- ZrPI, two-dimensional crystal, +1% biaxial strain in its plane: DFT-LDA (remark: without LO-TO splitting) highest phonon wavenumber at q = 0 (without LO–TO splitting) 321 1/cm
- ordered NaLiS0.5Se0.5 [No. 160]: DFT-LDA (remark: without LO-TO splitting) highest phonon wavenumber at q = 0 (without LO–TO splitting) 319 1/cm
- ZrSi2C2Sn [P3m1]: PET-OMAD-S (machine-learned potential) (remark: without LO-TO splitting) highest phonon wavenumber at q = 0 (without LO–TO splitting) 860 1/cm
- delta-lithium aluminum oxide: GGA-PBEsol (remark: without LO-TO splitting) highest phonon wavenumber at q = 0 (without LO–TO splitting) 633 1/cm
- rhombohedral bismuth, +0.75% biaxial strain in the (0001) plane: GGA-PBEsol (remark: without LO-TO splitting) highest phonon wavenumber at q = 0 (without LO–TO splitting) 97 1/cm; vs measured: unstrained Bi (A7, R-3m): highest zone-centre phonon 2.9 THz (A1g mode, pump-probe coherent phonon)
- ordered AgTa0.5Nb0.5S3 [No. 26]: MACE-MPA-0 (machine-learned potential) (remark: without LO-TO splitting) highest phonon wavenumber at q = 0 (without LO–TO splitting) 423 1/cm
- Al2YN3 [No. 63]: GGA-PBE (remark: without LO-TO splitting) highest phonon wavenumber at q = 0 (without LO–TO splitting) 761 1/cm
- β-lead dioxide, -3% uniaxial strain along [001]: PW91 (remark: without LO-TO splitting) highest phonon wavenumber at q = 0 (without LO–TO splitting) 571 1/cm; vs measured: unstrained PbO2 (P42/mnm): highest zone-centre phonon 653 cm⁻¹ (Raman)
- GaAlAs2 [P3m1], +2% biaxial strain in the (0001) plane: GGA-PBEsol (remark: without LO-TO splitting) highest phonon wavenumber at q = 0 (without LO–TO splitting) 346 1/cm
- InRbTe2 [No. 140]: GGA-PBEsol (remark: without LO-TO splitting) highest phonon wavenumber at q = 0 (without LO–TO splitting) 183 1/cm
- CdCl2-type nickel(II) chloride [No. 166], +1% biaxial strain in the (0001) plane: DFT-LDA (remark: without LO-TO splitting) highest phonon wavenumber at q = 0 (without LO–TO splitting) 279 1/cm
- ordered In0.5Ga0.5P0.5As0.5 [No. 156], -1.2% biaxial strain in the (0001) plane: DFT-LDA (remark: without LO-TO splitting) highest phonon wavenumber at q = 0 (without LO–TO splitting) 332 1/cm